Simulation summary

| Compound | Space group | System | Method | Remark | Result | measured |
|---|---|---|---|---|---|---|
| Pd3In2Bi2 | C2/m | - | SevenNet-0 (machine-learned potential) | - | arithmetic mean of the Voigt and Reuss shear moduli 14.84 GPa; modulus of elasticity (Hill average) 41.90 GPa; ν_VRH 0.412; longitudinal wave velocity of the polycrystalline aggregate 3.123 km/s; polycrystalline transverse sound velocity 1.209 km/s; θD from the mean sound velocity 144.4 K | - |
| thallium lead triiodide (TlPbI3) | Pm-3m | - | MACE-MPA-0+D3(BJ) (machine-learned potential) | - | arithmetic mean of the Voigt and Reuss shear moduli 5.77 GPa; modulus of elasticity (Hill average) 15.88 GPa; C11 48.74 GPa; C12 7.43 GPa; C44 1.50 GPa; ν_VRH 0.375 | - |
| ZrNb7N8 | C2/m | - | r2SCAN | - | DOS within ~0.4 eV of EF 0.356 states/eV per atom | - |
| Y-123 (YBa2Cu3O7) | - | (001) plane strained biaxially by -0.5% | r2SCAN+D3(BJ) | - | DOS within ~0.4 eV of EF 0.239 states/eV per atom | - |
| Hf2TiTaN4 | P2/m | - | MACE-MPA-0 (machine-learned potential) | - | incompressibility 282 GPa | - |
| NaCaBr3 | Pm-3m | - | TPSS | - | average electron effective mass 0.44 m0 | - |
| WHf5Cr2N8 | Cm | - | MACE-MPA-0 (machine-learned potential) | not the ground state; doubtful | incompressibility 211 GPa | - |
| ZnSnO2 | Pm | pressure: 16 GPa | PBE | - | cell volume per atom 12.7 Å3/atom | - |
| niobium(V) bromide (NbBr5) | I4/m | - | PBE+D3(BJ) | - | cell volume per atom 30.7 Å3/atom | NbBr5 (P-1): volume = 30.28 Å³/atom (215 K, diffraction) |
| NbVC | P3m1 | +1.5% biaxial strain in the (11-20) plane | PBEsol | - | cell volume per atom 12.5 Å3/atom | - |
| ZrO2 | Pca21 | - | r2SCAN | - | formation enthalpy -3.73 eV per atom | ZrO2 (phase not stated): formation enthalpy = -1097 kJ/mol (298 K) |
| Sb2SeTe2 | - | atomically thin sheet | PBEsol | - | average electron effective mass 0.10 m0 | - |
| Nb2S3Te | P3m1 | - | MACE-MPA-0 (machine-learned potential) | doubtful: it includes the strain energy of another functional's geometry | formation enthalpy -0.83 eV per atom | - |
| strontium hafnium oxide (SrHfO3) | Amm2 | - | HSE03 | - | calculated band gap 4.98 eV | SrHfO3 (cubic perovskite, Pm-3m): band gap = 6.1 eV |
| MnFe3 | Pmm2 | - | PBEsol | - | a-axis lattice constant 2.438 angstrom; lattice parameter b 3.857 angstrom; c-axis lattice parameter 4.217 angstrom; D_calc 9.315 g/cm3; avg. NN distance rNN 2.385 angstrom; minimum first-shell distance around Mn 2.386 angstrom | - |
| SnSiO4 | Cmmm | (001) plane strained biaxially by +2% | HSE06@PBE | - | calculated band gap 3.71 eV | - |
| Pb8C7Ge | P3m1 | - | revPBE | - | DOS within ~0.4 eV of EF 0.190 states/eV per atom | - |
| TaNb3N4 | Pmm2 | (001) plane strained biaxially by -1% | PET-OMAD-S (machine-learned potential) | - | cell volume per atom 10.3 Å3/atom | - |
| InGa2AlO6 | Cm | (100) plane strained biaxially by +1% | PBEsol | - | calculated band gap 1.85 eV | - |
| hexagonal yttrium(III) oxide | P-3m1 | pressure: 3 GPa | RPBE | - | calculated band gap 4.31 eV | Y2O3 (Ia-3) at ambient pressure: band gap = 5.6 eV (approximate value) |
| cubic SrWO3 | - | - | MS2 | - | calculated band gap 0.00 eV | - |
| SnBiInTe4 | - | atomically thin sheet, biaxial strain ε∥ = +1.5% | TPSS | doubtful | CBM depth below vacuum 4.59 eV | - |
| α-quartz SiO2 | P3121 | +2.25% biaxial strain in the (0001) plane, other dimensions held | PBEsol | - | avg. NN distance rNN 1.622 angstrom; minimum first-shell distance around Si 1.622 angstrom; longest Si bond length in the first coordination shell 1.624 angstrom | - |
| In4Ga2AsSb5 | P3m1 | - | PET-OMAD-S (machine-learned potential) | without LO-TO splitting | highest phonon wavenumber at q = 0 (without LO–TO splitting) 229 cm⁻¹ | - |
| Zn5Se3Te2 | Imm2 | +2% uniaxial deformation along [001] | PBEsol | - | hole conductivity effective mass (directional harmonic mean) 0.362 m0; energy relative to the unstrained structure 1.275 meV/atom; uniaxial stress σ (positive in tension) 0.953 GPa | - |
| Al2NP | P-6m2 | - | LDA | - | average electron effective mass 0.16 m0 | - |
| Sn5GeSi10 | P2 | +2% equibiaxial strain in (100), other strain components zero | mBJ | - | calculated direct band gap 0.444 eV | - |
| SnGe3Si12 | Cm | - | PET-MAD-S 1.6 (machine-learned potential) | without LO-TO splitting | highest phonon wavenumber at q = 0 (without LO–TO splitting) 494 cm⁻¹ | - |
| silver antimony diselenide (AgSbSe2) | P4/mmm | -0.75% uniaxial deformation along [110] | r2SCAN | - | calculated band gap 0.00 eV | unstrained AgSbSe2 (Fm-3m): band gap = 0.58 eV (298 K) |
| InGa3AlP5 | R3m | - | PET-OMat-S (machine-learned potential) | - | θD from the mean sound velocity 398.2 K | - |
| K2As2SnS6 | P-3 | +1.5% uniaxial deformation along [11-20] | rev-vdW-DF2 | - | cell volume per atom 25.7 Å3/atom | unstrained K2As2SnS6 (P-3): volume = 25.59 Å³/atom (293 K, diffraction) |
| HgZnAl6 | P4/mmm | (110) plane strained biaxially by +2.4% | PET-OMat-S (machine-learned potential) | - | cell volume per atom 17.7 Å3/atom | - |